DFT results

[DFT (r2SCAN)] Mg2YSiGe [Cmmm], superlattice period 1 + 1: atomic volume = 20.5 Å³ per atom
[DFT-PBEsol] Ca2Pd2In [Immm]: atomic volume = 22.4 Å³ per atom
[DFT-PBEsol] TiGeO4 [P2_1], superlattice period 4 + 4: atomic volume = 17.7 Å³ per atom
[DFT (r2SCAN)] MoWSiGe3 [Cm], superlattice period 2 + 2: atomic volume = 14.6 Å³ per atom
[hybrid DFT (HSE06)] NbMoB4 [P6/mmm], 2 + 2 superlattice: N(E) within ~0.4 eV of E_F = 0.338 states/eV per atom
[hybrid DFT (HSE06)] epsilon-Cu3Sn [Pmmn]: computed E_gap = 0.00 eV [observed: Cu3Sn (phase not stated): band gap 0 eV (a metal, no gap)]
[MS-B86bl] L12 TiPd3 (remark: doubtful: the average over energy may be far from the value at the Fermi level itself, and can even change the other way): N(E) within ~0.4 eV of E_F = 0.711 states/eV per atom
[DFT-PBEsol] Ba2NiPtRu2Ge4 [P-4m2], superlattice period 1 + 1: formation energy = -0.55 eV atom⁻¹
[DFT (r2SCAN)] VSnO4 [P-42_1m], superlattice period 2 + 2: computed E_gap = 0.79 eV
[hybrid DFT (HSE06)] MgLaCu2 [P6_3/mmc] (remark: doubtful: it includes the strain energy of another functional's geometry): formation energy = -0.18 eV atom⁻¹
[r²SCAN+rVV10] Ta2Co [I4/mcm] (remark: doubtful: it includes the strain energy of another functional's geometry): formation energy = -0.19 eV atom⁻¹
[SG4] CdPbAs2 [I-42d]: formation energy = 0.13 eV atom⁻¹
[DFT (LDA)] Ni2TeSe3S3 [P31m], superlattice period 1 + 1 (remark: doubtful: it includes the strain energy of another functional's geometry): formation energy = -0.22 eV atom⁻¹
[MACE-MPA-0 (machine-learned potential)] PdPtZn2O4 [R-3m], superlattice period 2 + 2: atomic volume = 12.0 Å³ per atom
[PET-OMAD-S (machine-learned potential)] molybdenum phosphide [Pnma]: formation energy = -0.67 eV atom⁻¹
[DFT-PBEsol] cadmium silicon phosphide chalcopyrite: atomic volume = 20.9 Å³ per atom
[r²SCAN-L] W2IrPt [Pmm2], superlattice period 1 + 1 (remark: doubtful: it includes the strain energy of another functional's geometry): formation energy = -0.23 eV atom⁻¹
[hybrid DFT (HSE06)] BaHOBr [P63mc] (remark: doubtful: two programs disagree under PBEsol): harmonic mean of the directional hole effective masses = 2.038 m_0
[TPSS] SnPbTe2 [P4/nmm], 4 + 4 superlattice: computed E_gap = 0.39 eV
[DFT-PBEsol] GdCu2 [Imma]: total magnetic moment per atom = 2.39 μ_B/atom
[HSE12] Fe3Co [Pmmn]: total magnetic moment per atom = 2.59 μ_B/atom [observed: Fe0.75Co0.25 (alloy, Im-3m): saturation moment per atom 2.45 μB (magnetization)]
[DFT-PBEsol] LiAuP2 [Cc]: average distance from Au to its 2 nearest neighbors = 2.368 angstrom
[DFT (r2SCAN)] HfZrFeNi [Amm2]: theoretical density = 9.965 g cm⁻³, average nearest-neighbor distance = 2.628 angstrom, a = 4.182 angstrom, cell parameter along the b axis = 3.208 angstrom, unit-cell edge length c = 9.545 angstrom, average distance from Fe to its 9 nearest neighbors = 2.667 angstrom
[PET-OMat-S (machine-learned potential)] ScCuSi [Pnma]: atomic volume = 15.7 Å³ per atom
[HISS] CsCl-type NdCd: computed E_gap = 0.00 eV
[DFT-PBEsol] 2H-YCuO2 [P6_3/mmc]: formation energy = -2.43 eV atom⁻¹
[DFT-PBEsol] LiBaCaCuO4 [Pmm2], superlattice period 2 + 2 (remark: doubtful: the gap is so narrow that the bands may be inverted): harmonic mean of the directional hole effective masses = 1.075 m_0
[hybrid DFT (HSE06)] TaFe2Ni2Zn [P-4m2], 2 + 2 superlattice: total magnetic moment per atom = 0.99 μ_B/atom
[rVV10] Nb2S [P4/nmm]: N(E) within ~0.4 eV of E_F = 0.627 states/eV per atom
[PET-MAD-S 1.6 (machine-learned potential)] Cd2ScN [R-3m]: bulk modulus B = 83 GPa
[DFT (r2SCAN)] Y6AsPTe4 [P21/m], 2 + 2 superlattice: N(E) within ~0.4 eV of E_F = 0.475 states/eV per atom
[PET-OMat-S (machine-learned potential)] MnCo3Ga2 [Cmmm]: formation energy = -0.23 eV atom⁻¹